Simulation summary

Sc₃Te₂S₂ (C2/m); r2SCAN; rms displacement along one axis at 298 K (Sc): 0.094 Å; rms displacement along one axis at 298 K (Te): 0.089 Å; rms displacement along one axis at 298 K (S): 0.086 Å
Ca6TeSe5 (C2/m), holes; r2SCAN+SOC; Seebeck coefficient at 900 K (doping 1e+18 per cm³): 632 μV/K; Seebeck coefficient at 900 K (doping 1e+19 per cm³): 435 μV/K; Seebeck coefficient at 900 K (doping 1e+20 per cm³): 243 μV/K; Seebeck coefficient at 900 K (doping 1e+21 per cm³): 88 μV/K
ErSCl (Pmmn), holes; HSE06; Seebeck coefficient at 900 K (doping 1e+18 per cm³): 700 μV/K; Seebeck coefficient at 900 K (doping 1e+19 per cm³): 502 μV/K; Seebeck coefficient at 900 K (doping 1e+20 per cm³): 306 μV/K; Seebeck coefficient at 900 K (doping 1e+21 per cm³): 124 μV/K
ordered CdTe₀.₂₅Se₀.₇₅ (P-43m); HSE06+SOC; undoped conductivity over relaxation time (900 K): 0.0028 ×10¹⁸ per Ω m s
LiSrAs (Pnma), holes; r2SCAN+SOC; Seebeck coefficient at 600 K (doping 1e+18 per cm³): 535 μV/K; Seebeck coefficient at 600 K (doping 1e+19 per cm³): 341 μV/K; Seebeck coefficient at 600 K (doping 1e+20 per cm³): 171 μV/K; Seebeck coefficient at 600 K (doping 1e+21 per cm³): 71 μV/K
ordered Hf₀.₂₅Zr₀.₇₅O₂ (P1), at 600 K; r2SCAN; frequency below which heat is carried (50%): 74 cm-1; frequency below which heat is carried (90%): 368 cm-1
MgVF₄ (Cmmm), at 300 K; r2SCAN+U; lattice thermal conductivity (a): 14 W/(m K); lattice thermal conductivity (b): 13 W/(m K); lattice thermal conductivity (c): 22 W/(m K)
HfP₂ (Pnma); HSE06+SOC; undoped conductivity over relaxation time (300 K): 76 ×10¹⁸ per Ω m s; undoped conductivity over relaxation time (600 K): 77 ×10¹⁸ per Ω m s; undoped conductivity over relaxation time (900 K): 80 ×10¹⁸ per Ω m s
CuCdAlTe₃ (Cm); r2SCAN+rVV10 (remark: without LO-TO splitting); highest zone-center phonon frequency: 328 cm⁻¹
Dy₂Zn(SO₄)₂(TeO₃)₂ (P-1); r2SCAN; highest phonon frequency: 1229 cm-1; highest longitudinal phonon frequency at gamma: 1229 cm-1; mean phonon frequency: 423 cm-1; Debye temperature of the mean phonon frequency: 811 K; widest phonon gap: 202 cm-1; zero point energy: 78.7 meV/atom
tetragonal EuVO₄ (I4₁/amd); r2SCAN (remark: without LO-TO splitting); highest zone-center phonon frequency: 894 cm⁻¹ [lab value: highest zone-centre phonon 871 cm⁻¹ (Raman)]
Ni₂GaS₃ (Cc); r2SCAN+U and PBEsol+U (remark: signs depend on the cell's orientation); piezoelectric strain coefficient (d31): 0.6 pC/N; piezoelectric strain coefficient (d32): -0.5 pC/N; piezoelectric strain coefficient (d33): 1.8 pC/N; piezoelectric strain coefficient (d35): -0.4 pC/N